First-principles data

orthorhombic CsLi4GaO4 (cesium lithium gallium oxide) (C222_1)
functional: DFT-PBE
volume per atom: 12.8 A^3/atom

UPTe (I4/mmm)
functional: DFT-PBE
volume per atom: 23.6 A^3/atom
observed: volume 23.85 Å³/atom (diffraction)

ilmenite-type GeMgO3 (R-3)
functional: PBE0
volume per atom: 9.7 A^3/atom
observed: volume 9.67 Å³/atom (diffraction)

Rb2CdSnO4 (I-4)
functional: DFT (r2SCAN)
volume per atom: 19.4 A^3/atom

orthorhombic ScCrTe3 (scandium chromium telluride) (Fddd)
functional: DFT (r2SCAN)
volume per atom: 28.5 A^3/atom

monoclinic FO2V2 (C2/c)
functional: DFT (r2SCAN)
volume per atom: 10.6 A^3/atom

rhombohedral TlLuSe2 (thallium lutetium selenide) (R-3m)
functional: DFT-PBE
volume per atom: 28.6 A^3/atom

orthorhombic NSe2U2 (Pmmn)
functional: DFT (r2SCAN)
volume per atom: 22.2 A^3/atom

Ba6Co5NbO17 (P-42m)
functional: r2SCAN+U
volume per atom: 13.6 A^3/atom

trigonal Ni4Mn5F18 (nickel manganese fluoride) (P321)
functional: hybrid DFT (HSE06)
volume per atom: 12.1 A^3/atom

Ba2SrUO6 (P21/c)
functional: DFT (r2SCAN)
volume per atom: 17.4 A^3/atom

tetragonal FeVO4 (iron vanadium oxide) (I-4)
functional: PBE+U
volume per atom: 23.5 A^3/atom
observed: FeVO4 (Cmcm): volume 11.86 Å³/atom (diffraction)

RbZnNiF6 (Imma)
functional: r2SCAN+U
volume per atom: 14.4 A^3/atom

monoclinic K2FeH5 (potassium iron hydride) (Cm)
functional: DFT (r2SCAN)
volume per atom: 13.7 A^3/atom

rhombohedral Ba-U-Ir compound BaUIr2 (R-3m)
functional: hybrid DFT (HSE06)
volume per atom: 26.6 A^3/atom

orthorhombic RuP4 (ruthenium phosphide) (C222_1)
functional: DFT (r2SCAN)
volume per atom: 15.5 A^3/atom
observed: RuP4 (P-1): volume 15.44 Å³/atom (diffraction)

orthorhombic LiHgVO4 (lithium mercury vanadium oxide) (Imma)
functional: DFT (r2SCAN)
volume per atom: 13.3 A^3/atom

monoclinic Gd-Pd compound Gd5Pd2 (C2/c)
functional: DFT (r2SCAN)
volume per atom: 28.3 A^3/atom

triclinic Cr2NiO6Si (P-1)
functional: r2SCAN+U
volume per atom: 10.0 A^3/atom

NaSbO2 (C2/c)
functional: hybrid DFT (HSE06)
volume per atom: 16.4 A^3/atom

tetragonal TiNi2Si2 (titanium nickel silicide) (I4/mmm)
functional: DFT (r2SCAN)
volume per atom: 12.7 A^3/atom

orthorhombic BNdO3 (Pnma)
functional: DFT-PBE
volume per atom: 12.0 A^3/atom
observed: volume 11.73 Å³/atom (diffraction)

Rb2TeBr2F4 (I4/mmm)
functional: r2SCAN+rVV10
volume per atom: 26.6 A^3/atom

orthorhombic ClOTl (Pmmn)
functional: DFT (r2SCAN)
volume per atom: 22.0 A^3/atom

monoclinic Cl2I4MnNb (C2)
functional: r2SCAN+U+rVV10
volume per atom: 33.5 A^3/atom

monoclinic F4O2SrTe (P2_1/m)
functional: DFT (r2SCAN)
volume per atom: 16.8 A^3/atom

TbIn6Al (Fm-3m)
functional: DFT (r2SCAN)
volume per atom: 24.7 A^3/atom

Th2GeO2 (P-3m1)
functional: DFT (r2SCAN)
volume per atom: 20.0 A^3/atom

rhombohedral LiOsO3 (lithium osmium oxide) (R-3)
functional: DFT (r2SCAN)
volume per atom: 10.8 A^3/atom

tetragonal Be2I2Se (I-4m2)
functional: vdW-DF-cx
volume per atom: 25.1 A^3/atom

CaCu (P21/m)
functional: DFT (r2SCAN)
volume per atom: 23.6 A^3/atom

trigonal Ni3O6Te (P-31c)
functional: r2SCAN+U
volume per atom: 10.9 A^3/atom
observed: Ni3O6Te (R3): volume 10.34 Å³/atom (diffraction)